LaZn (Pm-3m), pressurized to 2 GPa by DFT (LDA) => density of states within about 0.2 eV of the Fermi level 0.947 states/eV per atom, mean Fermi velocity 4.732 10⁵ m/s
stishovite (silica), +2% strain along [110], no Poisson relaxation by PET-MAD-S 1.6 (machine-learned potential) => energy relative to the unstrained cell 5.593 meV/atom, uniaxial stress, positive in tension 11.10 GPa
C2MoTa (P-3m1) by DFT-PBEsol => density 11.50 g/cm³, mean distance to the nearest neighbour 2.216 Å, lattice constant a 2.974 Å, lattice constant c 5.673 Å, mean distance from the Mo site to its 6 nearest neighbours 2.204 Å
aluminum antimonide by GW (G₀W₀@PBE) => calculated smallest direct gap 2.345 eV; vs experimental value: smallest direct gap = 2.39 eV (extrapolated to 0 K)
AlGaN2 (R-3m) by DFT-PBEsol (remark: without LO-TO splitting) => top optical phonon 683 cm-1
Ge3Si5 (P-4m2) by DFT-PBEsol (remark: without LO-TO splitting) => top optical phonon 475 cm-1
platinum by DFT-r2SCAN => density of states within about 0.4 eV of the Fermi level 1.426 states/eV per atom
calcium fluoride (Fm-3m) by PBE0@PBE => calculated band gap 10.30 eV; vs experimental value: band gap = 12.0 eV (298 K)
rock-salt CaO (Fm-3m), +1.5% uniaxial strain along [001] by DFT-PBEsol => energy relative to the unstrained cell 1.784 meV/atom, uniaxial stress, positive in tension 2.794 GPa
Ag2GeIn (P4/mmm) by r²SCAN+rVV10+SOC => density of states within about 0.2 eV of the Fermi level 0.315 states/eV per atom, mean Fermi velocity 11.03 10⁵ m/s
wurtzite silicon carbide, initially wurtzite by DFT-r2SCAN => energy relative to the zinc blende structure 4.07 meV/atom
HfN2Nb (P-6m2) by DFT-r2SCAN (remark: without LO-TO splitting) => top optical phonon 597 cm-1